Computed values

ordered AgGaTe1.5Se0.5 (space group Fmm2, #42) / GGA-PBEsol / formation energy -0.24 eV per atom
cristobalite-type GeO2 (space group P41212, #92), neutral hydrogen in an interstitial position, 24-atom host supercell / MS1 (remark: doubtful: the cell isn't fully relaxed) / calculated widest gap near the Fermi level 3.517 eV / calculated gap between filled and empty levels 0.000 eV [experiment: undoped GeO2 (rutile, P42/mnm): band gap 4.68 eV (10 K, optical absorption)]
Rb4ZnCdPbSn (space group Cm, #8) / r2SCAN meta-GGA / transverse speed of sound in a polycrystal 1.232 km/s / elastic Debye temperature 118.6 K
Zr2Ti2NbN5 (space group R3m, #160), neutral vacant zirconium site (site 2 of 2), 40-atom host supercell / HSE06 hybrid DFT (remark: doubtful: the cells may differ in a second way, such as a distortion that only some of them made, so their differences needn't come from the stated change) / density of states within about 0.4 eV of the Fermi level 0.273 states/eV per atom
ordered Hf0.25Zr0.5Ti0.25S2 (space group P3m1, #156), vanadium replacing titanium, 1/4 substitution / HSE06+D3(BJ) / calculated widest gap near the Fermi level 0.841 eV / calculated gap between filled and empty levels 0.841 eV / net spin moment of the cell 1 μB / largest spin moment on one atom 1.213 μB
CoCu2(111) slab (space group Fm-3m, #225), slab thickness = 6.3 Å / GGA-PBEsol / work function 4.45 eV
Hf4NbN4(001) slab (space group I4/m, #87), slab thickness = 6.8 Å / GGA-PBEsol / density of states within about 0.2 eV of the Fermi level 0.492 states/eV per atom
In2GaP2Sb(010) slab (space group Imm2, #44), slab thickness = 12.5 Å / GGA-PBEsol / ionization potential 4.62 eV